Crystal	Space group	Method	Mean atomic volume [Å^3/atom]	experiment
Cu3As	P6322	vdW-DF-C09	14.8	Cu3As (P-3c1): volume 13.48 Å³/atom (diffraction)
ScHf2Cu3	P4/mmm	PET-OMAD-S (machine-learned potential)	16.5	-